When GaAl₃P₂As₂ in R3m, rhombohedral is calculated with r2SCANh, the volume is 21.5 Å³ per atom. We ran PET-OMAD-S+D3(BJ) (machine-learned potential) on PbSiO₄ in Cmmm, orthorhombic and found that its volume is 10.7 Å³ per atom. We ran DFT (PBEsol) on cubic YOH in F-43m and found that its volume is 12.0 Å³ per atom. When MgScNO in P4/mmm, tetragonal (at 10 gigapascals) is calculated with r2SCAN meta-GGA, the volume is 10.1 Å³ per atom. We ran PET-OMat-S (machine-learned potential) on Si in Ia-3 (+0.5% biaxial strain in the (110) plane) and found that its volume is 18.5 Å³ per atom. When unstrained Si (Ia-3) is measured, the volume is 18.26 Å³/atom (diffraction). We ran HSE06 hybrid DFT on NaAgYInI₆ in R3, rhombohedral (-1% (0001) biaxial strain) and found that its volume is 40.3 Å³ per atom. We ran PET-OMAD-S (machine-learned potential) on Mg₆Si₂N in Fm-3m, cubic and found that its volume is 16.8 Å³ per atom. When D022 TaNi3 in I4/mmm (+1.2% biaxial strain in the (100) plane) is calculated with HSE06 hybrid DFT, the volume is 12.1 Å³ per atom. In the lab, unstrained TaNi3 (I4/mmm) shows a volume of 12.26 Å³/atom (diffraction).